crystal & space group & system & functional & remark & result & expt. \\
\hline
Ti3HfO8 & C222, orthorhombic & - & GFN1-xTB (tight binding) & doubtful & conduction-band effective mass 1.19 mₑ & - \\
Ga2Ag2Ce & I4/mmm, tetragonal & - & LDA & - & maximum local spin moment 0.589 Bohr magnetons & - \\
WSSe & R3m, rhombohedral & - & GW (G0W0@PBE) & - & calculated lowest direct bandgap 2.266 eV & WSSe (alloy, P63/mmc): optical gap = 1.77 eV (1 layer, micro-photoluminescence peak) \\
GeS (germanium monosulfide) & - & sheet, same cell size and shape as GeSe & WC & - & ionization potential 5.2 eV & - \\
In8Ag3Ni & C2, monoclinic & +1% strain applied along the [001] axis & GGA-PBEsol & - & first-shell In bond distance (max.) 3.789 Å; average transverse strain -0.352 % & - \\
Zn2CdS2Se & I-4m2, tetragonal & +1% strain applied along the [100] axis & optB88-vdW & - & energy difference ΔE with respect to the unstrained lattice 0.483 meV per atom; axial stress under uniaxial loading (tensile positive) 0.653 GPa & - \\
K2SiO3 (potassium metasilicate) & C2/c, monoclinic & - & mBJ & - & calculated band gap Eg 5.3 eV & - \\
Zr2CaPbO6 & I-42m, tetragonal & - & MACE-MPA-0 (machine-learned potential) & - & cell volume per atom 14 Å3/atom & - \\
Ga2InSc3N6 & Cm, monoclinic & +0.75% isotropic strain within the (001) plane & GGA-PBEsol & - & calculated lowest direct bandgap 1.364 eV & - \\
GaIn3O6 & R3, rhombohedral & +1% isotropic strain within the (0001) plane & GGA-PBEsol & - & lattice parameter along the a axis 5.446 Å; unit cell dimension c 14.09 Å; crystal density 7.021 g/cc; mean distance to the closest neighbouring atom 2.059 Å; minimum first-shell distance around O 1.983 Å; first-shell O bond distance (max.) 2.286 Å & - \\
D022 Ni3V & I4/mmm, tetragonal & pressurized to 1.5 GPa & GGA-PBEsol & - & DOS near EF (about ±0.2 eV) 0.654 states/eV per atom; ⟨vF⟩ 2.760 10⁵ m/s & - \\
SiO2 (silica) & I41/amd, tetragonal & - & GGA-PBEsol & - & lattice parameter along the a axis 3.501 Å; unit cell dimension c 8.471 Å; crystal density 3.844 g/cc; mean distance to the closest neighbouring atom 1.766 Å & SiO2 (amorphous, fused quartz fiber): density = 2.2 g/cm³ \\
GaIn3Se4 & P3m1, trigonal & - & r2SCAN+D3(BJ) & - & isotropic shear modulus μ (Hill approximation) 16.11 GPa; VRH Young's modulus 40.47 GPa; elastic stiffness constant C11 76.29 GPa; elastic stiffness constant C12 24.57 GPa; elastic stiffness constant C13 11.07 GPa & - \\
Ti2LaKO6 & P4/mmm, tetragonal & - & LDA & - & relative energy vs. Amm2 ordering 20.33 meV per atom & - \\
TaMoSe2Te2 & P3m1, trigonal & - & rev-vdW-DF2 & - & formation enthalpy -0.5 eV atom⁻¹ & - \\
rhombohedral barium titanate & - & -0.8% isotropic strain within the (10-10) plane & GGA-PBE & - & min. optical phonon freq. at Γ (imag. as negative) 156.0 cm-1 & - \\
S (sulfur) & P3221, trigonal & +1.5% isotropic strain within the (0001) plane & PET-OMAD-S+D3(BJ) (machine-learned potential) & - & cell volume per atom 21 Å3/atom & unstrained S (Fddd): volume = 25.76 Å³/atom (298 K, diffraction) \\
V3Ta4C7 & R-3m, rhombohedral & - & GGA-PBE & - & DOS near EF (about ±0.4 eV) 0.457 states/eV per atom & - \\
TaScPb2S6 & C2/m, monoclinic & -0.5% strain applied along the [100] axis & GGA-PBE & - & lattice parameter along the a axis 11.73 Å; lattice constant b 6.929 Å; unit cell dimension c 6.977 Å; crystal density 5.980 g/cc; mean distance to the closest neighbouring atom 2.553 Å; minimum first-shell distance around S 2.426 Å & - \\
FeAu3 & Pm-3m & - & PET-OMat-S (machine-learned potential) & not the ground state & K0 131 GPa & - \\
Li2S (lithium sulfide) & Fm-3m, cubic & same cell size and shape as Li2Se & HSE06@PBE & - & calculated band gap Eg 4.4 eV & - \\
GaIn3P4 & P-43m, cubic & same cell size and shape as In3GaAs4 & GGA-PBE & doubtful & longitudinal sound velocity vl (polycrystalline) 4.170 km/s; transverse elastic wave velocity in the polycrystal 2.569 km/s; Debye temperature (elastic) 277.5 K & - \\
HfZrSiO6 & P2, monoclinic & - & GGA-PBEsol & - & lattice parameter along the a axis 5.700 Å; lattice constant b 6.385 Å; unit cell dimension c 5.734 Å; crystal density 3.513 g/cc; mean distance to the closest neighbouring atom 1.767 Å & - \\
LiAuCl2 & R-3m & at 9 GPa & r²SCAN & - & cell volume per atom 16 Å3/atom & - \\
Al7P4As3 & R3m & - & PET-OMat-S (machine-learned potential) & - & elastic stiffness constant C44 38.03 GPa; Poisson's ratio νH in the Hill approximation 0.258; Vickers hardness HV from an empirical formula 6.534 GPa; longitudinal sound velocity vl (polycrystalline) 6.759 km/s; transverse elastic wave velocity in the polycrystal 3.861 km/s; Debye temperature (elastic) 456.1 K & - \\
SnCuLu & P63mc, hexagonal & +1.6% isotropic strain within the (10-10) plane & PET-OMAD-S (machine-learned potential) & - & cell volume per atom 20 Å3/atom & - \\
AgAl & P-6m2 & - & r²SCAN & - & cell volume per atom 16 Å3/atom & AgAl (R-3m): volume = 17.18 Å³/atom (diffraction) \\
MoHf4N5 & R-3m, rhombohedral & - & MACE-MPA-0 (machine-learned potential) & - & cell volume per atom 11 Å3/atom & - \\
HgS (mercury sulfide) & P63mc, hexagonal & - & GGA-PBEsol & - & cell volume per atom 25 Å3/atom & HgS (F-43m): volume = 25.05 Å³/atom (diffraction) \\
Ca2TiSiO6 & Fm-3m & +4.5% biaxial strain in the (001) plane, other dimensions held & GGA-PBE & - & conduction-band effective mass 1.18 mₑ & - \\
marcasite-type osmium diphosphide & Pnnm, orthorhombic & - & HSE & - & calculated lowest direct bandgap 1.763 eV & - \\
Ag3BO3 & R-3c & +1.5% biaxial strain in the (0001) plane & GGA-PBE & - & calculated lowest direct bandgap 0.975 eV & - \\